Computed values

According to HSE, Hf₃ZrSn₂C₂ (P3m1, #156) has a DOS within ~0.2 eV of EF of 0.282 states/eV per atom.
According to r²SCAN, gallium orthoarsenate (I4₁/amd, #141) has a volume of 10.3 A^3/atom. When GaAsO4 (P3121) is measured, the volume is 13.61 Å³/atom (173 K, diffraction).
At the vdW-DF-cx level, TaNbMo3 (R3m) shows a volume of 16.3 A^3/atom.
At the HSE level, Pd₂B (Pnnm, #58) (uniaxially strained by +2% along [001], zero transverse strain) shows a calculated band-gap energy of 0.00 eV.
At the SOGGA level, MgV2Te4 (C2/m) shows a volume of 24.2 A^3/atom.
At the HSE level, Li₅CuO₄ (C2/m, #12) shows a lowest optical-branch frequency at the BZ center (negative for an imaginary mode) of 262.8 cm-1.
According to AFQMC, ordered KBr₀.₅Cl₀.₅ (P6̄m2, #187) has a cohesive energy Ec of 3.154 eV atom⁻¹.
According to BLYP, β-mercuric sulfide (+0.5% strain applied along the [001] axis) has a volume of 29.1 A^3/atom. Experimentally, unstrained HgS (F-43m) has a volume of 25.05 Å³/atom (diffraction).
At the HSE level, Be₂Cd₃STe₄ (R3m, #160) shows a lowest optical-branch frequency at the BZ center (negative for an imaginary mode) of -151.1 cm-1.
According to HSE, MgHfPtZn (F4̄3m, #216) (remark: without LO-TO splitting) has a maximum zone-center phonon frequency (no LO-TO splitting) of 269 cm-1.
At the PET-OMat-S (machine-learned potential) level, Nb2Mn (I4/mmm) shows a B0 of 183 GPa.
According to PET-OMAD-S (machine-learned potential), RbCl₂ (I4/mmm, #139) has a volume of 33.5 A^3/atom.
At the GGA-PBEsol level, ScAgSe2 (P3m1) shows a static relative permittivity of 20.4.
At the BLYP level, chalcopyrite silver aluminium telluride (-0.8% strain applied along the [110] axis) shows a calculated band-gap energy of 1.19 eV. Experiment gives unstrained AgAlTe2 (chalcopyrite, I-42d) a band gap of 2.35 eV.
According to HSE, MgGaAlSeSTe₂ (P1, #1) (remark: doubtful: it includes the strain energy of another functional's geometry) has an excess enthalpy over a mechanical mixture of P1 MgGaAlSe₂Te₂ and P1 MgGaAlS₂Te₂ of 0.679 meV atom⁻¹.
According to HSE, InAl₅As₃Sb₃ (P3m1, #156) ((112̄0)-plane biaxial strain: -1.5%, cell clamped out of plane) (remark: without LO-TO splitting) has a maximum zone-center phonon frequency (no LO-TO splitting) of 389 cm-1.